Simulation summary

PBEsol predicts that Ba<sub>2</sub>SH<sub>2</sub> [#164] has an incompressibility of 37 GPa.
r2SCAN+D3(BJ) gives AuC<sub>4</sub>N<sub>3</sub> [#46] a ΔE<sub>f</sub> of 0.5 eV/atom.
r2SCAN+SOC gives ZrScRh<sub>10</sub> [#12] (-2.25% [100] uniaxial strain) an atomic volume of 15 Å³ per atom.
PET-MAD-S 1.6 (machine-learned potential) gives Pt<sub>3</sub>Cd<sub>2</sub> [#164] an atomic volume of 17 Å³ per atom.
PBEsol gives KTlCu<sub>4</sub>Nb<sub>2</sub>S<sub>8</sub> [#6] an atomic volume of 22 Å³ per atom.
HSE06 predicts that ordered IrGa<sub>0.2</sub>Al<sub>0.8</sub> [#123] (remark: doubtful: it includes the strain energy of another functional's geometry) has a ΔE<sub>f</sub> of -1.0 eV/atom.
HSE06 gives Y<sub>2</sub>LiSb<sub>4</sub> [#115] an atomic volume of 25 Å³ per atom.
QSGW predicts that KTlS [P3m1] has a computed direct band gap of 3.083 eV.
HSE06 predicts that SnHgS<sub>2</sub> [#5] (remark: doubtful: it includes the strain energy of another functional's geometry) has a ΔE<sub>f</sub> of -0.2 eV/atom.
Measurements on unstrained BaNiSn3 (I4mm) find a = 4.82 Å (single crystal, single-crystal X-ray diffraction). r²SCAN gives BaNiSn<sub>3</sub> [#107] (ε<sub>biax</sub> = -2% in the (001) plane) an a of 4.733 Å, a c of 11.14 Å, a crystal density of 7.346 g/cc, an average nearest-neighbor distance of 2.747 Å, a shortest center-to-vertex distance in the Ni coordination polyhedron of 2.553 Å and a maximum first-shell bond length around nickel of 2.589 Å.
In the lab, SiC (R3m) shows a volume of 10.33 Å³/atom (diffraction). BEEF-vdW predicts that SiC (silicon carbide) [#44] has an atomic volume of 11 Å³ per atom.
SCAN gives LaAgIn<sub>5</sub> [#123] a density of states within about 0.2 eV of the Fermi energy of 0.415 states/eV per atom.
BEEF-vdW predicts that Ga2Al3As5 [C2] has an atomic volume of 24 Å³ per atom.
When TaAl3 (I4/mmm) is measured, the band gap is 0 eV (metallic, no gap). r2SCAN+rVV10 predicts that TaAl<sub>3</sub> (tantalum trialuminide) [#123] has a computed energy band gap of 0.0 eV.
r²SCAN gives HfTaGaC [#164] (+1% biaxial strain parallel to (11-20), zero out-of-plane strain) a wavenumber of the lowest-lying optical phonon at the Brillouin zone centre (negative if imaginary) of 56.04 cm⁻¹.
PET-OMat-S (machine-learned potential) gives GdSH [#194] a wavenumber of the lowest-lying optical phonon at the Brillouin zone centre (negative if imaginary) of 85.15 cm⁻¹.